C10H5Cl4NS2 (P21): theory against experiment

Volume: measured: 15.28 Å³/atom (303 K, diffraction) | calculated: r2SCAN+rVV10 14.35 Å³/atom